Benchmark for La4MnOS6 (P63mc)

### Volume
| source | value | notes |
|---|---|---|
| r²SCAN | 22.4 Å³/atom | calculated |
| expt. | 22.12 Å³/atom | diffraction |